Simulation summary

- tetragonal Ni6PtFe (#123), +2% uniaxial strain along [110]: PBE total magnetic moment per atom 0.86 Bohr magnetons per atom
- tetragonal Pd3Co (#123), at 4 GPa: WC total magnetic moment per atom 0.70 Bohr magnetons per atom [measured: Pd3Co (alloy, Fm-3m) at ambient pressure: saturation moment per atom = 0.85 μB (magnetic induction)]
- MnAl2Te4 (I-42m): HSEsol total magnetic moment per atom 0.00 Bohr magnetons per atom
- Lu4Mn3O12 (I4/mmm): r2SCAN total magnetic moment per atom 0.47 Bohr magnetons per atom
- tetragonal Ni6FeMn (#123): LDA total magnetic moment per atom 1.15 Bohr magnetons per atom
- CaZnFe4O8 (R3m), -1.5% uniaxial strain along [1-100]: PBE (remark: doubtful: the cells may differ in a second way, such as a distortion that only some of them made, so their differences needn't come from the stated change) total magnetic moment per atom 0.57 Bohr magnetons per atom
- hexagonal VWS4 (#187), +3% biaxial strain in the (10-10) plane: PBE+D3(BJ) total magnetic moment per atom 0.13 Bohr magnetons per atom
- MnNiP2S6 (C2): PBE0 total magnetic moment per atom 0.30 Bohr magnetons per atom
- rhombohedral CoMo (#166), +1.5% biaxial strain in the (0001) plane: r2SCAN total magnetic moment per atom 0.00 Bohr magnetons per atom
- CsCl-type CoSi (Pm-3m): PBE total magnetic moment per atom 0.28 Bohr magnetons per atom
- Mn2Fe2N (Cmmm): PBE total magnetic moment per atom 1.78 Bohr magnetons per atom
- tetragonal SnRuBa2O6 (#123), +2% uniaxial strain along [100], other dimensions held: PBE total magnetic moment per atom 0.22 Bohr magnetons per atom
- LaFeO3 (Pm-3m): r2SCAN total magnetic moment per atom 0.76 Bohr magnetons per atom [measured: LaFeO3 (orthorhombic perovskite, Pnma): saturation moment per atom = 0.0088 μB (single crystal, in a saturating field, weak ferromagnetic moment of canted antiferromagnet)]
- cadmium selenochromite spinel, -1% uniaxial strain along [111]: WC total magnetic moment per atom 0.86 Bohr magnetons per atom [measured: unstrained CdCr2Se4 (Fd-3m): saturation moment per atom = 0.8543 μB (magnetometry)]
- rock-salt manganous oxide (#225): LAK (remark: not the ground state) total magnetic moment per atom 2.50 Bohr magnetons per atom
- orthorhombic NiVRbO6 (#74): HSEsol total magnetic moment per atom 0.22 Bohr magnetons per atom